Simulation summary

When the Ti-Ag-Al compound TiAgAl2 (space group Fm-3m, cubic) is calculated with PBE, the density of states within about 0.2 eV of the Fermi energy is 0.857 states/eV per atom, the Fermi velocity averaged over the Fermi surface is 2.834 10⁵ m/s, the spin polarisation near the Fermi level is 33.43 %, the largest atomic spin magnetic moment is 0.547 μB, the intraband plasma frequency ωp (isotropic average) is 3.750 eV and the orientationally averaged ρλ figure of merit is 11.82 10⁻¹⁶ Ω m².
When TlGaPAs (space group I-4m2, tetragonal) is calculated with r2SCAN+D3(BJ) (remark: doubtful: it includes the strain energy of another functional's geometry), the energy relative to the ordered Pmm2 structure is 1.187 meV per atom.
When ordered Sc0.75In0.25N (space group P2_1/m, monoclinic) is calculated with PBE, the harmonic mean of the directional hole effective masses is 0.570 m_0.
We ran BLYP on the Fe-Co-Pd-Au compound FeCoPdAu (space group Pmmm, orthorhombic) (cell parameters taken from FeCoPdNi) and found that its total magnetic moment per atom is 1.17 Bohr magnetons per atom.
When the Co-Al-Fe compound Co4Al3Fe (space group P4/mmm, tetragonal) ((100)-plane biaxial strain: +3%) is calculated with rev-vdW-DF2, the largest atomic spin magnetic moment is 2.786 μB.
We ran LDA on a nanosheet of BiSbS3 (biaxial strain ε∥ = -0.8%) (remark: doubtful) and found that its ionization energy is 6.20 eV.
We ran PBEsol on the Th-Pd-Al compound ThPd4Al8 (space group I4/mmm, tetragonal) (remark: without LO-TO splitting) and found that its highest optical phonon frequency at Γ is 397 cm⁻¹.
We ran PBEsol on ordered Mg0.5Cd0.5Te (space group I-42d, tetragonal) and found that its ΔE (vs. R3m phase) is 0.55 meV per atom.
When the strontium zirconium tin oxide Sr2ZrSnO6 (space group I4/m, tetragonal) is calculated with PBEsol, the static dielectric constant is 25.9.
When the magnesium zinc oxide Mg3Zn4O7 (space group R3m, rhombohedral) is calculated with SevenNet-l3i5 (machine-learned potential), the compression modulus is 125 GPa.
When TiPdGe2 (space group Pmn21) is calculated with PBEsol, the unit cell dimension a is 4.039 Å, the cell length b is 5.909 Å, the c is 5.242 Å, the density ρ is 7.951 g/cm^3, the mean nearest-neighbor separation is 2.569 Å and the shortest center-to-vertex distance in the Ti coordination polyhedron is 2.611 Å.
When the lithium silver oxide LiAgO (space group I4/mmm, tetragonal) (initial space group I-4m2) is calculated with SevenNet-0 (machine-learned potential), the ΔEf is -1.04 eV atom⁻¹.
We ran PBE on ZnNiPCl (space group I-4m2, tetragonal) (external pressure of 6 GPa) and found that its unit cell dimension a is 4.540 Å, its c is 12.41 Å, its density ρ is 4.947 g/cm^3, its mean nearest-neighbor separation is 2.313 Å, its shortest center-to-vertex distance in the Zn coordination polyhedron is 2.293 Å and its maximum first-shell bond length around zinc is 2.697 Å.
When a sheet of YInTe2Cl2 is calculated with revPBE (remark: doubtful), the conduction band minimum below the vacuum level is 3.82 eV.
When wurtzite AlN (space group P63mc) (+2% uniaxial strain along [0001]) is calculated with PBE, the unit cell dimension a is 3.117 Å, the c is 5.117 Å, the density ρ is 3.161 g/cm^3, the mean nearest-neighbor separation is 1.906 Å, the shortest center-to-vertex distance in the Al coordination polyhedron is 1.906 Å and the maximum first-shell bond length around aluminum is 1.932 Å. In the lab, unstrained AlN (point group 6mm, P63mc) shows a density of 3.26 g/cm³. In the lab, unstrained AlN (wurtzite, P63mc) shows a = 3.112, c = 4.981 Å.
We ran PBE on iron (Fe) (space group I4/mmm, tetragonal) (-3% (100) biaxial strain, out-of-plane dimension fixed) and found that its density of states within about 0.4 eV of the Fermi energy is 1.276 states/eV per atom, its largest atomic spin magnetic moment is 1.317 μB and its mean in-plane stress σ∥ (positive = tensile) is -17.53 GPa. In the lab, unstrained Fe (γ (fcc)) shows an ordered moment of 0.7 μB (for Fe, precipitates in fcc copper, 1.5-4.6 K, neutron diffraction).
We ran r²SCAN on the Th-Pt-Pb compound ThPtPb (space group P-62m, hexagonal) (cell parameters taken from ThCoPb) and found that its calculated Eg is 0.00 eV.
When a sheet of Sn2SO (-1% biaxial strain in its plane) is calculated with PET-MAD-S 1.6+D3(BJ) (machine-learned potential), the strain-induced change in total energy is 1.059 meV per atom and the average in-plane stress (tensile positive) is -0.427 N/m.
We ran SevenNet-0 (machine-learned potential) on Li2TaSbO6 (space group R-3, rhombohedral) and found that its GH is 89.21 GPa, its VRH-averaged elastic modulus E is 219.8 GPa, its single-crystal elastic constant C11 is 245.2 GPa, its single-crystal elastic constant C12 is 56.10 GPa, its single-crystal elastic constant C13 is 96.23 GPa and its single-crystal elastic constant C33 is 247.0 GPa.
When cubic Mn3Ga (space group Fm-3m, cubic) ((001)-plane biaxial strain: -1%) is calculated with PBE (remark: not the ground state), the average volume per atom is 11.9 Å3/atom.
When the hafnium zirconium molybdenum nitride Hf2ZrMoN4 (space group P4mm, tetragonal) (external pressure of 4 GPa) is calculated with r²SCAN, the unit cell dimension a is 3.163 Å, the c is 8.977 Å, the density ρ is 11.09 g/cm^3, the mean nearest-neighbor separation is 2.165 Å, the shortest center-to-vertex distance in the N coordination polyhedron is 2.074 Å and the maximum first-shell bond length around nitrogen is 2.424 Å.
When ordered ZnSe0.25Te0.75 (space group P3m1, trigonal) is calculated with PBEsol, the average volume per atom is 26.6 Å3/atom.
When lanthanum aluminate (LaAlO3) (space group P3m1, trigonal) is calculated with HSE06, the calculated minimum direct band gap is 4.174 eV. Measurements on LaAlO3 (R-3c) find a band gap of 5.6 eV (single crystal, optical measurement).
When AlB3P4 (space group P-43m, cubic) ([111] axis strained uniaxially by +1.5%) is calculated with GFN1-xTB (tight binding), the harmonic mean of the directional hole effective masses is 0.160 m_0, the strain-induced change in total energy is 2.117 meV per atom and the uniaxial stress σ (positive in tension) is 3.128 GPa.
We ran PBEsol on TiMo3 (space group R-3m) and found that its single-crystal elastic constant C13 is 193.9 GPa, its single-crystal elastic constant C33 is 307.6 GPa, its single-crystal elastic constant C44 is 95.07 GPa, its intraband plasma frequency ωp (isotropic average) is 7.224 eV, its bare in-plane plasma frequency ωp,ab is 6.752 eV and its ħω_p,c is 8.085 eV.
When the Ru-Ni compound Ru2Ni (space group P-3m1, trigonal) is calculated with PBE, the in-plane ρλ product is 3.971 10⁻¹⁶ Ω m², the ρλ product along [001] is 5.863 10⁻¹⁶ Ω m², the VRH Poisson's ratio is 0.281, the longitudinal wave velocity of the polycrystalline aggregate is 6.249 km s⁻¹, the isotropic aggregate VS is 3.447 km s⁻¹ and the Debye temperature ΘD from the average sound velocity is 485.8 K.
We ran PBE+D3(BJ) on GeSbSe (space group Pnna, orthorhombic) ((001)-plane biaxial strain: -0.75%) and found that its unit cell dimension a is 5.338 Å, its cell length b is 10.71 Å, its c is 12.00 Å, its density ρ is 5.296 g/cm^3, its mean nearest-neighbor separation is 2.482 Å and its shortest center-to-vertex distance in the Se coordination polyhedron is 2.392 Å.
When the tungsten molybdenum iridium oxide WMoIrO9 (space group P4mm, tetragonal) (external pressure of 6 GPa) is calculated with PBEsol, the average volume per atom is 13.1 Å3/atom.
When zinc silicon nitride (ZnSiN2) (space group R3m, rhombohedral) (cell parameters taken from ZnGeN2) is calculated with LDA (remark: without LO-TO splitting), the highest optical phonon frequency at Γ is 939 cm⁻¹.
We ran PBE on TaSi5C5Sn (space group P3, trigonal) ([11-20] axis strained uniaxially by -3%) and found that its c is 5.110 Å, its density ρ is 5.635 g/cm^3, its mean nearest-neighbor separation is 1.985 Å, its shortest center-to-vertex distance in the Ta coordination polyhedron is 2.487 Å, its maximum first-shell bond length around tantalum is 2.581 Å and its mean lateral strain ε_lat is 0.919 %.
We ran PET-OMat-S (machine-learned potential) on VMoGeSi3 (space group Amm2, orthorhombic) (remark: without LO-TO splitting) and found that its highest optical phonon frequency at Γ is 385 cm⁻¹.
We ran PBEsol on ordered W0.75Mo0.25O3 (space group P4/mmm, tetragonal) (remark: doubtful: the gap is so narrow that the bands may be inverted) and found that its effective mass of electrons is 0.21 m_0.